According to DFT-HSE06, CuZnPS4 (space group I-4) has a calculated smallest valence-to-conduction band separation at the same k-point of 3.32 eV.
According to DFT-r2SCAN, Mo3Re3Si2 (space group R32) has a cell volume per atom of 14.3 Å3/atom.
According to r2SCAN+U, Fe9O10 (space group P-1) has a largest local moment of 3.90 Bohr magnetons, a μ0M of 0.12 T and a magnetic energy difference ΔE = E_other − EFM (lowest-energy other order) of -53 meV per magnetic atom. In experiments on Fe0.9O (alloy, Fm-3m), the saturation magnetisation is 0.276 T (low temperature, anomalous ferromagnetic-like off-stoichiometric sputtered film, antiferromagnetic in bulk, SQUID magnetometry).
At the DFT-r2SCAN level, Hf3Ni3Bi4 (space group I-43d) shows a cell volume per atom of 19.9 Å3/atom.
At the DFT-r2SCAN level, La2Ti2Ta2N5 (space group R-3m) shows a crystallographic density Dx of 9.36 g/cm3, an energy relative to the most stable decomposition products of 104 meV atom⁻¹, an atomisation energy per atom of 6.63 eV/atom and a Fermi-level density of states of 0.31 per eV per atom.
According to DFT-r2SCAN, Co3O4 (tricobalt tetraoxide) (space group Imma) has a cell volume per atom of 9.3 Å3/atom. In experiments on Co3O4 (Fd-3m), the volume is 9.43 Å³/atom (296 K, diffraction).
According to r2SCAN+rVV10, NaInAl2S4 (space group P4/mcc) has a magnetization M of 0.00 μB/atom.
According to DFT-PBE, Sr2SiO4 (space group I4/mmm) has a cell volume per atom of 12.3 Å3/atom.
At the DFT-r2SCAN level, Sc2Rh3Ir3B (space group R3m) shows a crystallographic density Dx of 12.84 g/cm3, an atomisation energy per atom of 6.60 eV/atom and a Fermi-level density of states of 0.46 per eV per atom.
At the DFT-r2SCAN level, NaCu6As3 (space group P-31m) shows a crystallographic density Dx of 5.92 g/cm3, an energy relative to the most stable decomposition products of 39 meV atom⁻¹, an atomisation energy per atom of 3.40 eV/atom and a Fermi-level density of states of 0.33 per eV per atom.
According to HSEsol, KSb2 (space group C2/m) has a calculated smallest valence-to-conduction band separation at the same k-point of 1.03 eV, a crystallographic density Dx of 4.54 g/cm3 and an energy relative to the most stable decomposition products of -9 meV atom⁻¹.
According to DFT-PBE, Mg2In2Te5 (space group P1) has a magnetization M of 0.00 μB/atom.
According to r2SCAN+U, RbCuCoF7 (space group Pm) has a largest local moment of 3.05 Bohr magnetons and a μ0M of 0.00 T.
At the DFT-r2SCAN level, Sr5In3 (space group I4/mcm) shows a crystallographic density Dx of 4.08 g/cm3, an atomisation energy per atom of 2.47 eV/atom and a Fermi-level density of states of 0.72 per eV per atom.
At the PBEsol+DMFT at 600 K with a fixed double counting level, MnFeAlB2 (space group Cmcm) (double counting: fixed, kelvin: 600) shows a magnetic-ion PDOS normalized to the total DOS at the poorer DMFT gap edge (0 when the gap is absent or determined by a wide band) of 0.0 %.
According to an independent-particle absorption spectrum (r2SCAN+rVV10, shifted to HSE06's gap), Cs2CdI4 (caesium tetraiodocadmate) (space group C2221) (gap: HSE06, wavelength: 589, thickness: 500) has a calculated absorption onset relative to the band gap of 0.03 eV, a polarization-dependent absorption edge shift of 0.17 eV, an abs. coeff. (589 nm) of 0.00 per μm, a theoretical maximum solar cell efficiency for a film 500 nm thick of 0.0 %, a n(589 nm) of 1.91 and a double refraction for 589 nm light of 0.015.